Computed values

HSE06+D3 predicts that AlGeSe in P2/m has a computed direct band gap of 1.32 eV, a crystallographic density Dx of 4.16 g/cm3 and an E_hull (compound itself excluded from the hull) of 38 meV atom⁻¹.
HSE gives PbTaF7 in No. 11 a computed direct band gap of 7.17 eV, a computed band gap with SOC of 6.39 eV, a crystallographic density Dx of 6.88 g/cm3 and an E_hull (compound itself excluded from the hull) of -65 meV atom⁻¹.
HSE predicts that Ba2HfS4 in No. 139 has a computed direct band gap of 1.78 eV and a computed band gap with SOC of 1.62 eV.
HSE gives CaNbO3(OH) in No. 4 a computed direct band gap of 4.60 eV.
HSE predicts that TlSbS2 in C2/c has a computed direct band gap of 2.00 eV, a crystallographic density Dx of 5.38 g/cm3 and an E_hull (compound itself excluded from the hull) of 15 meV atom⁻¹. Experimentally, TlSbS2 (P-1) has a smallest direct gap of 1.69 eV (300 K, reflectivity). Experimentally, TlSbS2 (weissbergite, P-1) has a density of 5.79 g/cm³.
r²SCAN predicts that K2NbO3(OH) in No. 7 has a computed direct band gap of 3.30 eV.
HSE predicts that TlAlO2 in No. 122 has a computed direct band gap of 3.69 eV.
HSE predicts that Ga3AsO6 in No. 6 has a computed direct band gap of 4.34 eV.
HSE gives Ca2NH in I41/amd a computed direct band gap of 3.25 eV.
HSE gives LaRhO3 in No. 62 a computed direct band gap of 2.14 eV. In experiments on it, the band gap is 1.6 eV.
HSE predicts that monoclinic NaSbS2 in C2/c has a computed direct band gap of 1.43 eV. As measured, NaSbS2 (alloy, Fm-3m) has a smallest direct gap of 2.0 eV (film, optical absorption).
HSE predicts that GeCN2 in No. 166 has a computed direct band gap of 2.60 eV.
HSE gives Na2Lu2B2TeO10 in P21/c a computed direct band gap of 5.08 eV.
HSE gives AuCrS2 in No. 166 a computed direct band gap of 2.52 eV.
HSE gives NbI5Cl6 in P-1 a computed direct band gap of 2.03 eV.
r²SCAN gives KCl3 in No. 58 a computed direct band gap of 3.02 eV.